DFT results

rock-salt hafnium nitride, +2% biaxial strain in (111), no Poisson relaxation by DFT-HSE06 -> theoretical energy gap 0.00 eV [lab value: unstrained HfN (Fm-3m): band gap = 0 eV (a metal, no gap)]
Rh4GaAl3 (P4/mmm) by DFT-HSE06 -> theoretical energy gap 0.00 eV
WTi3SSe7 (P3m1), on the lattice of WMo3SSe7 by r²SCAN+D3(BJ) -> theoretical energy gap 0.00 eV
Nb3Au2 (I4/mmm, no. 139), under biaxial strain of +2.4% in the (001) plane by DFT (LDA) -> theoretical energy gap 0.00 eV
Ca4TeO3 (Pm-3m, no. 221) by DD-RSH-CAM -> theoretical energy gap 4.32 eV
TaIrAl (P-62m, no. 189) by r²SCAN+rVV10 -> theoretical energy gap 0.00 eV
Ba2MgSe2Cl2 (I4/mmm, no. 139), in the Ba2MgS2Cl2 lattice by GW (G0W0 from HSE06) -> theoretical energy gap 3.29 eV
MgTiIrGa (F-43m, no. 216), uniaxially strained by +1% along [111] by WC -> theoretical energy gap 0.97 eV
AlPbO3 (P-31m, no. 162), uniaxially strained by -1% along [11-20] by AM05 -> theoretical energy gap 0.38 eV
NaScO2 (I4_1/amd, no. 141) by DFT-HSE06 -> theoretical energy gap 5.29 eV
A15 Ta3Sn, under biaxial strain of -3.6% in the (001) plane by HSE12s -> theoretical energy gap 0.00 eV [lab value: unstrained Ta3Sn (A15, Pm-3n): band gap = 0 eV (a metal, no gap)]
Pt3Cd (P4/mmm, no. 123), in the Pt3Au lattice by rev-vdW-DF2 -> theoretical energy gap 0.00 eV
CdSiPSb (I2_12_12_1, no. 24) by WC -> theoretical energy gap 0.38 eV
BaAl2SnO6 (P-3m1, no. 164) by HSEsol -> theoretical energy gap 2.62 eV
Cs3RbSr2Ca2As4 (Fmm2, no. 42) by evGW@r²SCAN -> theoretical energy gap 2.33 eV
Ga4C3 (R-3m, no. 166), under biaxial strain of +0.8% in the (0001) plane by GW (G0W0 from r²SCAN) -> theoretical energy gap 1.04 eV
LiPdP (F-43m, no. 216) by DFT-HSE06 -> theoretical energy gap 0.00 eV
SrMn2Bi2 (I4/mmm, no. 139), at 0.5 GPa by DFT-HSE06 -> theoretical energy gap 0.49 eV
HfSH2 (R3m, no. 160) by DFT-r2SCAN (remark: doubtful: two programs disagree under PBEsol) -> theoretical energy gap 0.72 eV
Rb2KIrBr6 (Fm-3m) by DFT-r2SCAN -> theoretical energy gap 1.99 eV
wurtzite AlN (P63mc), -2.4% biaxial strain in the (11-20) plane by vdW-DF2 -> theoretical energy gap 4.44 eV [lab value: unstrained AlN (P63mc): band gap = 6.28 eV]
ZrTiSe3S3 (Pm, no. 6) by r²SCAN+D3(BJ)-ATM -> theoretical energy gap 0.76 eV
AuIn2 (C2/c) by HSE03 -> theoretical energy gap 0.00 eV [lab value: AuIn2 (Fm-3m): band gap = 0 eV (a metal, no gap)]
Ir5Pt (Cmmm, no. 65), under biaxial strain of +1% in the (001) plane by DFT-HSE06 -> theoretical energy gap 0.00 eV